ordered Mg0.25Cd0.75Te (Pmm2) | HISS | computed minimum direct band gap 2.284 eV
Ag3RbTe2 (P-3m1) | DD-RSH-CAM | computed minimum direct band gap 3.442 eV
scheelite-type MoCaO4 (I41/a), -0.5% (110) biaxial strain | DFT-HSE06 | computed minimum direct band gap 5.045 eV | strain-induced change in total energy 0.281 meV atom⁻¹ | ⟨σ∥⟩ (tension positive) -0.681 GPa [measured: unstrained MoCaO4 (I41/a): band gap = 3.87 eV (powder, optical band gap)]
ZrCs2Cl4Br2 (C2/m) | DFT-HSE06 | computed minimum direct band gap 4.551 eV
ordered Ga0.75Al0.25As0.25Sb0.5P0.25 (Pm) | DFT-HSE06 | computed minimum direct band gap 1.036 eV
Sn2PbSrO6 (R3), under uniaxial strain of +0.8% in the [0001] direction | DFT-HSE06 | computed minimum direct band gap 3.924 eV
lithium niobite (NbLiO2), under uniaxial strain of -3% in the [11-20] direction | MS0 | computed minimum direct band gap 1.689 eV
Sc2Zn3O6 (R3m) | RS-DDH | computed minimum direct band gap 4.412 eV
ordered Cd0.6Hg0.4Te (R3m) | TPSS (remark: doubtful: the gap is so narrow that the bands may be crossed or inverted) | computed minimum direct band gap 0.058 eV
PtK2Se2 (Cmc21), fixed K2PtS2 cell | DFT-PBEsol | computed minimum direct band gap 1.506 eV
InAuRa2O4 (P4/mmm), +0.75% (110) biaxial strain | r²SCAN+D3(BJ) | computed minimum direct band gap 1.969 eV
Al3P2Sb (I-4m2), +2% biaxial strain in the (001) plane | WC | computed minimum direct band gap 1.075 eV
ordered In0.5Ga0.25Al0.25P (I-42m) | DFT (LDA) | computed minimum direct band gap 1.460 eV
PdKCsH2 (I4mm), fixed RbKPdH2 cell | DFT-PBEsol | computed minimum direct band gap 1.219 eV
AuCa2As (R3m), fixed Ba2AuAs cell | DFT-r2SCAN | computed minimum direct band gap 1.548 eV
WAl2O6 (P-31m), at p = 7.5 GPa | DFT (LDA) | computed minimum direct band gap 2.893 eV
In3Hg2Ag3Te8 (P-4) | DFT-r2SCAN | computed minimum direct band gap 0.253 eV
cassiterite (SnO2), under uniaxial strain of +2.4% in the [001] direction | QSGW | computed minimum direct band gap 3.696 eV [measured: unstrained SnO2 (P42/mnm): band gap = 3.6 eV (0 K)]
BiSBr (P63mc), fixed BiSeBr cell | DFT (LDA) | computed minimum direct band gap 1.656 eV [measured: BiSBr (Pnma): smallest direct gap = 2.25 eV (nanostructure, optical absorption)]
KC (Immm) | DFT-HSE06 | computed minimum direct band gap 4.553 eV
InGa3Al2N6 (P3m1) | DFT-HSE06 | computed minimum direct band gap 2.297 eV
Pb4CdSTe4 (R-3m), at 8 GPa | DFT (LDA) (remark: doubtful: the gap is so narrow that the bands may be crossed or inverted) | computed minimum direct band gap 0.396 eV
SnCu2CdTe3Se (Cm) | DFT-HSE06 | computed minimum direct band gap 0.675 eV
ordered SnPbSTe0.5Se0.5 (Pm), under uniaxial strain of -1.2% in the [100] direction | GLLB-SC | computed minimum direct band gap 1.401 eV